DFT results

Within HSE06@PBE, WMoSe4 (Pm) is found to have a calculated energy gap of 1.26 eV. As measured, Mo0.5W0.5Se2 (monolayer, P63/mmc) has an optical gap of 1.63 eV (monolayer, 12 K, photoluminescence). Ga4PN3 (P-43m) was studied in PBEsol+D3(BJ), where its calculated energy gap equals 0.00 eV.